compound & space group & system & method & remark & result & experiment \\
\hline
rhombohedral CaVO2(10-14) slab & R-3m, rhombohedral & on: cation, u: V 3 & r2SCAN+U with 3 eV on V & with the H2O split & adsorption energy of H2O on a metal or metalloid ion -1.01 eV; adsorption energy of CO on a metal or metalloid ion less that of H2O 0.24 eV & - \\
tetragonal Y4Al2N & I4/mmm, tetragonal & - & r2SCAN+rVV10 & with most of the surface rearranged & elongation of the equilibrium shape 1; flatness of the equilibrium shape 1.594; share of the equilibrium shape on its main form of face 37 %; mean surface energy of the equilibrium shape 1.09 J/m²; formation energy of a 5 nm particle -0.541 eV per atom; sphericity of the equilibrium shape 0.91 & - \\
orthorhombic Fe5Ga3 & Cmmm, orthorhombic & - & r2SCAN meta-GGA & - & elongation of the equilibrium shape 1.061; flatness of the equilibrium shape 1.02; share of the equilibrium shape on its main form of face 61 %; mean surface energy of the equilibrium shape 1.59 J/m²; formation energy of a 5 nm particle 0.070 eV per atom; sphericity of the equilibrium shape 0.93 & - \\
Cr3Si-type Mo3Os(110) slab & - & - & r2SCAN+rVV10 & - & work function 4.5 eV & - \\
antifluorite Mg2Ge & Fm-3m & - & a search for surface states (r2SCAN) & - & calculated reach of empty surface states into the gap 0.00 eV; calculated reach of filled surface states into the gap 0.00 eV; calculated part of the gap that surface states fill 0.00 eV & - \\
orthorhombic Sr2Ga & Pnma, orthorhombic & - & r2SCAN+rVV10 & - & largest atomic moment 0.08 μB; magnetisation 0.00 T; size of the spin polarisation at Fermi level 0.00 % & - \\
monoclinic Sr2ZnAsN & P21/m, monoclinic & - & HSE06 hybrid DFT & - & calculated least direct gap 1.61 eV; calculated band gap with spin-orbit coupling 1.50 eV & - \\
orthorhombic Fe5Ga3Ge2 & Cmcm, orthorhombic & - & r2SCAN meta-GGA & - & net magnetic moment 0.0 μB per atom & - \\
monoclinic Ra5YO6 & C2/m, monoclinic & - & r2SCAN meta-GGA & - & calculated band gap 0.0 eV & - \\
MnFeAl2 & Pmmm & - & r2SCAN meta-GGA & - & density 5.16 g/cm³; energy above competing phases 29 meV/atom; cohesive energy 4.03 eV/atom; states at Fermi level 0.40 per eV per atom & - \\
CaLaCoNbO6 & Pc & - & r2SCAN meta-GGA & - & largest atomic moment 2.56 μB; magnetisation 0.00 T; lead of parallel spins over the best other order -10 meV per magnetic atom & - \\
cubic monocalcium silicate perovskite & - & - & r2SCAN meta-GGA & - & shear modulus 171 GPa; Young's modulus 416 GPa & - \\
trigonal Ba17Ca9MnO27 & P3m1, trigonal & - & PBE0 & - & formation energy -2.6 eV per atom & - \\
rhombohedral Pb4Bi2S7 & R-3m, rhombohedral & - & G0W0 with spin-orbit coupling & - & calculated band gap 0.7 eV & - \\
rhombohedral Ra3Bi2O8 & R-3m, rhombohedral & - & r2SCAN meta-GGA & - & volume 20 Å³ per atom & - \\
LaMgAl4 & P6/mmm & - & r2SCAN meta-GGA & - & surface energy of the lowest termination of the easiest face 1.00 J/m²; work function of the lowest termination of the easiest face 3.84 eV & - \\
La5Ir19P12 & P-62m & - & r2SCAN meta-GGA & - & shear modulus 78 GPa; Young's modulus 209 GPa & - \\
rhombohedral Sc2HfN2(0001) slab & R-3m, rhombohedral & - & r2SCAN meta-GGA & - & surface energy 1.4 J/m² & - \\
orthorhombic YFe(010) slab & Cmcm, orthorhombic & - & r2SCAN meta-GGA & - & work function 3.1 eV & - \\
P2O5 & Fdd2 & no spin & r2SCAN meta-GGA & - & calculated least direct gap 6.42 eV & - \\
triclinic Y7Mn8SbTe8O48 & P-1, triclinic & - & r2SCAN+U & - & bulk modulus 150 GPa & - \\
SnO(SO4) & C2/c & - & r2SCAN meta-GGA & - & volume 13 Å³ per atom & - \\
orthorhombic MgHg2S3 & Imm2, orthorhombic & substitutional P impurity at the S site (P(S)) & the study of a defect (r2SCAN+rVV10, against HSE06's band edges) & - & defect's formation energy in mid-gap, under the growth that favours it 1.57 eV; defect's formation energy in mid-gap on its cheapest site, under the growth that favours it 1.57 eV & - \\
monoclinic InSb3Se6 & P21/m, monoclinic & - & r2SCAN+rVV10 & - & density 5.75 g/cm³; energy above competing phases 12 meV/atom; cohesive energy 3.10 eV/atom & - \\
monoclinic Pd8Ge2Sb & C2/m, monoclinic & - & r2SCAN meta-GGA & - & density 10.73 g/cm³; energy above competing phases 13 meV/atom; cohesive energy 4.37 eV/atom; states at Fermi level 0.40 per eV per atom & - \\
orthorhombic InSbSe(101) slab & Pnma, orthorhombic & - & r2SCAN+rVV10 & - & surface energy 0.5 J/m² & - \\
La6Ir3Pd & Amm2 & - & r2SCAN meta-GGA & - & net magnetic moment 0.0 μB per atom & - \\
tetragonal LaIr2Ge2(112) slab & P4/nmm, tetragonal & - & r2SCAN+rVV10 & - & surface energy 1.6 J/m² & - \\
HfV2O7 & Pa-3 & - & r2SCAN meta-GGA & - & volume 17 Å³ per atom & volume 16.77 Å³/atom (diffraction) \\
Mg4SiS6 & Cc & neutral S vacancy, S-rich & r2SCAN meta-GGA & - & formation energy 2.9 eV & - \\
orthorhombic SrAu10Zn2 & Fmmm, orthorhombic & - & r2SCAN, harmonic & - & lowest optical phonon at Γ (negative if imaginary) by r2SCAN 27 cm⁻¹; highest phonon at Γ without the LO shift by r2SCAN 213 cm⁻¹; lowest phonon among the waves that double the cell (negative if imaginary) by r2SCAN 13 cm⁻¹; most imaginary phonon (negative, or 0 if there is none) by r2SCAN 0 cm⁻¹; top of the phonon spectrum by r2SCAN 214 cm⁻¹; mean phonon frequency by r2SCAN 88 cm⁻¹ & - \\
Sc4AlN3 & P63/mmc & - & r2SCAN meta-GGA & - & elongation of the equilibrium shape 1.37; flatness of the equilibrium shape 1; share of the equilibrium shape on its main form of face 57 %; mean surface energy of the equilibrium shape 1.65 J/m²; formation energy of a 5 nm particle -1.545 eV per atom; sphericity of the equilibrium shape 0.91 & - \\